DFT results

AuNaBr2 (R-3m, #166), pressurized to 2 GPa by DFT-r2SCAN -> unit-cell edge length a 4.189 Å, c lattice constant 18.82 Å, mass density 6.615 g/cm3, average nearest-neighbour interatomic distance 2.872 Å, shortest Na–neighbor distance in the first coordination shell 2.905 Å, longest Na–X distance (X = first-shell neighbor) 2.905 Å
IrTi3Si4 (Pm, #6), -2% uniaxial deformation along [001] by DFT-PBEsol -> unit-cell edge length a 4.917 Å, b lattice parameter 3.795 Å, c lattice constant 6.015 Å, mass density 6.632 g/cm3, average nearest-neighbour interatomic distance 2.481 Å, shortest Si–neighbor distance in the first coordination shell 2.433 Å
ordered PdNiSi0.5Ge1.5 (Pm, #6), +1% biaxial strain parallel to (001) by DFT-PBEsol -> unit-cell edge length a 5.531 Å, b lattice parameter 3.493 Å, c lattice constant 5.913 Å, mass density 8.376 g/cm3, average nearest-neighbour interatomic distance 2.379 Å, shortest Pd–neighbor distance in the first coordination shell 2.378 Å
Ni7PdGe4Si4 (Pm, #6), +1.5% biaxial strain parallel to (001) by DFT-PBE -> unit-cell edge length a 5.901 Å, b lattice parameter 3.450 Å, c lattice constant 10.63 Å, mass density 7.057 g/cm3, average nearest-neighbour interatomic distance 2.346 Å, shortest Si–neighbor distance in the first coordination shell 2.297 Å
PdIrMn2 (C2/m, #12), +1% biaxial strain parallel to (001) by DFT-PBEsol -> unit-cell edge length a 8.675 Å, b lattice parameter 2.789 Å, c lattice constant 4.588 Å, mass density 12.48 g/cm3, average nearest-neighbour interatomic distance 2.617 Å, shortest Ir–neighbor distance in the first coordination shell 2.605 Å
Ge5SiN8 (Pm) by DFT-PBE -> unit-cell edge length a 8.068 Å, b lattice parameter 3.091 Å, c lattice constant 8.082 Å, mass density 4.783 g/cm3, average nearest-neighbour interatomic distance 1.827 Å, angle β between the conventional lattice vectors a and c 119.9 degrees
ScTaSe2Te2 (P3m1), +1% uniaxial strain along [11-20] by PBE+D3(BJ) -> unit-cell edge length a 3.552 Å, c lattice constant 13.54 Å, mass density 7.120 g/cm3, average nearest-neighbour interatomic distance 2.696 Å, shortest Sc–neighbor distance in the first coordination shell 2.570 Å, longest Sc–X distance (X = first-shell neighbor) 2.573 Å
Fe2Mn (P-3m1, #164) by DFT (LDA) -> unit-cell edge length a 2.401 Å, c lattice constant 5.877 Å, mass density 9.432 g/cm3, average nearest-neighbour interatomic distance 2.396 Å, shortest Mn–neighbor distance in the first coordination shell 2.396 Å, longest Mn–X distance (X = first-shell neighbor) 2.401 Å
alpha-Ti (P63/mmc) by DFT-PBEsol -> unit-cell edge length a 2.899 Å, c lattice constant 4.581 Å, mass density 4.766 g/cm3, average nearest-neighbour interatomic distance 2.837 Å [measured: a = 2.95, c = 4.683 Å (α, hcp, commercially pure), density = 4540 kg/m³ (at STP)]
MnFe2Ni5 (C222), +2% biaxial strain in the (001) plane by DFT-PBEsol -> unit-cell edge length a 5.021 Å, b lattice parameter 7.266 Å, c lattice constant 4.896 Å, mass density 8.555 g/cm3, average nearest-neighbour interatomic distance 2.431 Å, shortest Mn–neighbor distance in the first coordination shell 2.448 Å
InGaSe2 (P3m1), +1.5% uniaxial strain along [11-20] by rev-vdW-DF2 -> unit-cell edge length a 3.921 Å, c lattice constant 32.69 Å, mass density 5.177 g/cm3, average nearest-neighbour interatomic distance 2.574 Å, shortest In–neighbor distance in the first coordination shell 2.634 Å, longest In–X distance (X = first-shell neighbor) 2.799 Å
Pd2Si (P-62m, #189), pressurized to 5 GPa by DFT-PBEsol -> unit-cell edge length a 6.444 Å, c lattice constant 3.390 Å, mass density 9.844 g/cm3, average nearest-neighbour interatomic distance 2.445 Å [measured: Pd2Si (C22 type, P-62m) at ambient pressure: a = 6.49, c = 3.45 Å; Pd2Si (P-62m) at ambient pressure: density = 9.59 g/cm³]
SnCu2Ag (Pm, #6), -1.6% uniaxial deformation along [010] by DFT (LDA) -> unit-cell edge length a 4.818 Å, b lattice parameter 4.254 Å, c lattice constant 5.787 Å, mass density 9.908 g/cm3, average nearest-neighbour interatomic distance 2.624 Å, shortest Cu–neighbor distance in the first coordination shell 2.557 Å
Si3GeSn2 (Imm2), -0.8% uniaxial strain along [001] by DFT-r2SCAN -> unit-cell edge length a 4.107 Å, b lattice parameter 4.139 Å, c lattice constant 17.55 Å, mass density 4.389 g/cm3, average nearest-neighbour interatomic distance 2.478 Å, shortest Ge–neighbor distance in the first coordination shell 2.442 Å
Al2Cs2SO3 (R-3m, #166) by DFT-PBE -> unit-cell edge length a 5.858 Å, c lattice constant 17.06 Å, mass density 3.929 g/cm3, average nearest-neighbour interatomic distance 2.262 Å
ordered ZnSe0.5Te0.5 (P3m1, #156), +1% biaxial strain parallel to (0001) by DFT-PBEsol -> unit-cell edge length a 4.168 Å, c lattice constant 6.745 Å, mass density 5.521 g/cm3, average nearest-neighbour interatomic distance 2.497 Å, shortest Te–neighbor distance in the first coordination shell 2.588 Å, longest Te–X distance (X = first-shell neighbor) 2.627 Å
SbAsTa2O8 (P1, #1) by DFT-PBEsol -> unit-cell edge length a 5.166 Å, b lattice parameter 5.531 Å, c lattice constant 5.532 Å, mass density 7.303 g/cm3, average nearest-neighbour interatomic distance 1.912 Å
TiNbW2Co8 (P3m1), +0.75% biaxial strain in the (11-20) plane by DFT-PBEsol -> unit-cell edge length a 4.664 Å, c lattice constant 7.614 Å, mass density 11.42 g/cm3, average nearest-neighbour interatomic distance 2.431 Å, shortest Ti–neighbor distance in the first coordination shell 2.690 Å, longest Ti–X distance (X = first-shell neighbor) 2.874 Å
YSc2InN4 (I4/mmm) by DFT-PBE -> unit-cell edge length a 4.691 Å, c lattice constant 9.308 Å, mass density 5.670 g/cm3, average nearest-neighbour interatomic distance 2.327 Å, shortest In–neighbor distance in the first coordination shell 2.329 Å, longest In–X distance (X = first-shell neighbor) 2.345 Å
In3AuSn (Cm) by DFT-PBE -> unit-cell edge length a 6.640 Å, b lattice parameter 3.715 Å, c lattice constant 10.95 Å, mass density 8.307 g/cm3, average nearest-neighbour interatomic distance 2.970 Å, angle β between the conventional lattice vectors a and c 102.3 degrees
TmMn6S8 (P1) by DFT-PBE -> unit-cell edge length a 6.176 Å, b lattice parameter 6.183 Å, c lattice constant 6.203 Å
FeZn13 (C2/m), +1% biaxial strain in the (001) plane by DFT-PBE -> unit-cell edge length a 10.84 Å, b lattice parameter 7.693 Å, c lattice constant 5.069 Å, mass density 7.261 g/cm3, average nearest-neighbour interatomic distance 2.577 Å, shortest Zn–neighbor distance in the first coordination shell 2.534 Å [measured: FeZn13 (C2/m): a = 13.408, b = 7.605, c = 5.074 Å (X-ray diffraction, on the paper's own axes); unstrained FeZn13 (monoclinic, C2/m): density = 7.18 g/cm³]
paraelectric NbLiO3 by DFT-PBEsol -> unit-cell edge length a 5.183 Å, c lattice constant 13.65 Å, mass density 4.638 g/cm3, average nearest-neighbour interatomic distance 1.970 Å, min. NN distance for Nb 1.981 Å [measured: a = 5.138, c = 13.499 Å (diffraction); NbLiO3 (trigonal 3m, R3c): density = 4.64 g/cm³ (single crystal)]
NaAlNb2O6 (P4/mmm), at 10 GPa by DFT-PBE -> unit-cell edge length a 3.926 Å, c lattice constant 7.874 Å, mass density 4.540 g/cm3, average nearest-neighbour interatomic distance 2.121 Å, avg. NN distance at the Al site (12 neighbors) 2.795 Å